First-principles data

DFT-r2SCAN predicts that Mg8Cu2Au (C2/m) has a number of 3d electrons per copper atom in filled states of 9.9, a DOS-weighted average of E − E$_{F}$ over occupied Cu 3d states of -3.25 eV, a number of 5d electrons per gold atom in filled states of 9.8 and a DOS-weighted average of E − E$_{F}$ over occupied Au 5d states of -5.25 eV.
r2SCAN+rVV10 predicts that K$_{8}$SrTe$_{6}$ (I$\bar{4}$2m, no. 121) has a position of the reflectivity dip of 600 nm and a reflectance at the local minimum of the reflection spectrum of 9 %.
DFT-r2SCAN predicts that Mg$_{2}$Ag$_{3}$Al (Cmmm, no. 65) has an Ag–Al nearest-neighbor distance of 2.75 Å and a Mg–Ag nearest-neighbor distance of 2.79 Å.
DFT-r2SCAN gives SrCa$_{2}$Ni$_{2}$ (C2/c, no. 15) a ρλ along the worst axis of 34.2 ×10⁻¹⁶ Ω m² and a degree of spin polarization of the current of 38 %.
DFT-r2SCAN predicts that the Mössbauer signal from 155Gd nuclei in EuGdAl$_{3}$O$_{7}$ (P2$_{1}$, no. 4) has a Gd IS (vs. SmPd$_{3}$ source) of 0.63 mm/s, an electric quadrupole interaction parameter eQV_zz for gadolinium of -8.99 mm/s, a main component V$_{zz}$ of the EFG tensor at Gd of -20.4 ×10²¹ V/m² and an asymmetry parameter η of the Gd EFG tensor of 0.22.
DFT-r2SCAN gives KInF$_{3}$ (C2/m, no. 12) an E$_{f}$ of -2.74 eV per atom.
DFT-r2SCAN gives YBO$_{3}$ (R$\bar{3}$c, no. 167) a cell volume per atom of 11.9 Å3/atom. When YBO3 (Cmcm) is measured, the volume is 10.89 Å³/atom (diffraction).
DFT-r2SCAN predicts that Sr$_{9}$H$_{14}$O$_{2}$ (P$\bar{3}$, no. 147) has an average partial charge on strontium by Bader partitioning of 1.52 e, an average partial charge on oxygen by Bader partitioning of -1.49 e and an average partial charge on hydrogen by Bader partitioning of -0.77 e.
r2SCAN+U predicts that MnF$_{3}$ (Pm$\bar{3}$m, no. 221) has an unscreened free-electron (Drude) plasma energy of 3.13 eV, an energy of the lowest-lying plasmon of 2.74 eV, an above-plasmon transparency window width of 3.77 eV, a −ε$_{1}$/ε$_{2}$ at 633 nm of 1.5, a solar absorptivity of the opaque material of 43 % and a luminous transmittance T$_{lum}$ for a 10 nm thin film of 91 %.
DFT-r2SCAN gives Pb4Zr3TiO12 (Pm) a splitting of the top two valence bands of 0.00 eV.
DFT-r2SCAN predicts that the Mössbauer signal from 121Sb nuclei in V$_{3}$Sb$_{4}$ (C2/m, no. 12) has a site-averaged isomer shift δ$_{IS}$ (rel. to InSb) of 0.01 mm/s.
DFT-r2SCAN gives Y$_{2}$PtGa$_{3}$ (Fmmm, no. 69) a width of the hyperbolic frequency range of 0.00 eV and a mean imaginary part of the interband dielectric function from 800 to 2500 nm of 25.
DFT-HSE06 predicts that LaCrAs2 (R-3m) has a calculated E$_{gap}$ of 0.00 eV.
DFT-r2SCAN predicts that Ca$_{2}$Au$_{7}$Sn (P$\bar{4}$m2, no. 115) has an imaginary part of the dielectric constant due to interband transitions at 0.5 eV of 106, an imaginary part of the dielectric constant due to interband transitions at 0.75 eV of 76, an imaginary part of the dielectric constant due to interband transitions at 1 eV of 37, an imaginary part of the dielectric constant due to interband transitions at 1.25 eV of 23, an imaginary part of the dielectric constant due to interband transitions at 1.5 eV of 18 and an imaginary part of the dielectric constant due to interband transitions at 2 eV of 11.
DFT-r2SCAN predicts that Ir$_{2}$ZrGa (I4/mmm, no. 139) has a position of the reflectivity dip of 590 nm and a reflectance at the local minimum of the reflection spectrum of 46 %.
DFT-r2SCAN predicts that CaBi$_{3}$Ru$_{4}$O$_{14}$ (C2, no. 5) has a spin contribution to the total magnetic moment with SOC of 0.64 μB per formula unit.
r2SCAN+rVV10 shifted to the HSE06 gap gives Sr$_{2}$Sb$_{2}$S$_{5}$ (Ima2, no. 46) a RI at 589 nm (along a) of 3.44, a refractive index for 589 nm light polarised parallel to the b-axis of 3.16 and a n$_{c}$(589 nm) of 3.64.
DFT-HSE06 predicts that CdO (Pm$\bar{3}$n, no. 223) has a calculated E$_{gap}$ of 1.56 eV. In experiments on CdO (Fm-3m), the optical gap is 2.29 eV (polycrystal, direct, Burstein-shifted, electron concentration 0.9 to 1.6e20 cm-3, photocurrent quantum yield spectra).
r2SCAN+U predicts that Fe2Ti3V(PO4)6 (P1) has an E$_{f}$ of -2.63 eV per atom.
DFT-r2SCAN gives BaAlSi (P6$_{3}$/mmc, no. 194) a mean imaginary part of the interband dielectric function from 800 to 2500 nm of 7.1.
DFT-r2SCAN gives Ni$_{3}$ZnC (Pm$\bar{3}$m, no. 221) an elastic constant C$_{11}$ of 375 GPa, an elastic constant C$_{12}$ of 134 GPa and an elastic constant C$_{44}$ of 38.2 GPa.
DFT-r2SCAN gives ZrTi3Nb (C2/m) an average partial charge on zirconium by Bader partitioning of 0.19 e, an average partial charge on titanium by Bader partitioning of 0.39 e and an average partial charge on niobium by Bader partitioning of -1.35 e.
r2SCAN+rVV10 gives AgIrTe$_{4}$ (P2/m, no. 10) an average partial charge on silver by Bader partitioning of 0.09 e, an average partial charge on iridium by Bader partitioning of -0.36 e and an average partial charge on tellurium by Bader partitioning of 0.07 e.
DFT-r2SCAN predicts that MnScGaS$_{4}$ (Pnma, no. 62) has a cell volume per atom of 20.6 Å3/atom.